AgMnO4 (P21/c): calculated and measured properties

### Density
| source | value | notes |
|---|---|---|
| DFT (r2SCAN) | 4.66 g/cm³ | calculated |
| lab | 4.49 g/cm³ | 298 K |
| lab | 4.4 g/cm³ | - |
| lab | 4.507 g/cm³ | monoclinic (H0_9) |

### Volume
| source | value | notes |
|---|---|---|
| DFT (r2SCAN) | 13.46 Å³/atom | calculated |
| DFT (PBEsol) | 13.41 Å³/atom | calculated |
| hybrid DFT (HSE06) | 15.07 Å³/atom | calculated |
| lab | 13.93 Å³/atom | diffraction |
| lab | 13.95 Å³/atom | diffraction |